## CaPd2AuGe in P4/nmm, no. 129
r2SCAN results
elastic shear modulus: 43 GPa
modulus of elasticity in tension: 113 GPa

## CaRuRhP2 in P4/nmm, no. 129
r2SCAN results
elastic shear modulus: 77 GPa
modulus of elasticity in tension: 189 GPa

## La3Mg3Ag2Zn in P-62m, no. 189
PBE results
elastic shear modulus: 15 GPa
modulus of elasticity in tension: 41 GPa

## sodium tetrahydridogallate (NaGaH4) in Cmcm, no. 63
r2SCAN results
elastic shear modulus: 7.6 GPa
modulus of elasticity in tension: 19 GPa

## ThMgSi in I4/mmm, no. 139
r2SCAN results
elastic shear modulus: 57 GPa
modulus of elasticity in tension: 138 GPa

## ZrRuB in P-62m, no. 189
r2SCAN results
elastic shear modulus: 151 GPa
modulus of elasticity in tension: 373 GPa

## PrMn2SiC in Cmcm, no. 63
PBE results
elastic shear modulus: 82.3 GPa
modulus of elasticity in tension: 206 GPa

## ScWBe2B2 in P-3m1, no. 164
r2SCAN results
elastic shear modulus: 184.9 GPa
modulus of elasticity in tension: 420 GPa

## dibismuth tritelluride (Bi2Te3) in P-3m1, no. 164
r2SCAN+rVV10 results
elastic shear modulus: 15 GPa
modulus of elasticity in tension: 37 GPa
observed: Bi2Te3 (R-3m): shear modulus = 18 GPa (polycrystal, 300 K, resonant ultrasound), Young's modulus = 32 GPa

## Ti5SiTe2 in I4/mcm, no. 140
r2SCAN results
elastic shear modulus: 63 GPa
modulus of elasticity in tension: 163 GPa

## PdBe5 in F-43m, no. 216
r2SCAN results
elastic shear modulus: 142 GPa
modulus of elasticity in tension: 325 GPa

## α-uranic oxide in P-3m1, no. 164
r2SCAN+U results
elastic shear modulus: 49 GPa
modulus of elasticity in tension: 136 GPa

## Na3AsS3 in R3c
PBE results
elastic shear modulus: 7.7 GPa
modulus of elasticity in tension: 20 GPa

## LaZn2 in P6/mmm, no. 191
r2SCAN results
elastic shear modulus: 17 GPa
modulus of elasticity in tension: 47 GPa

## La2YbO4 in Fd-3m
r2SCAN results
elastic shear modulus: 39 GPa
modulus of elasticity in tension: 104 GPa

## TlLu2CuS4 in Cmcm, no. 63
r2SCAN+rVV10 results
elastic shear modulus: 36 GPa
modulus of elasticity in tension: 91 GPa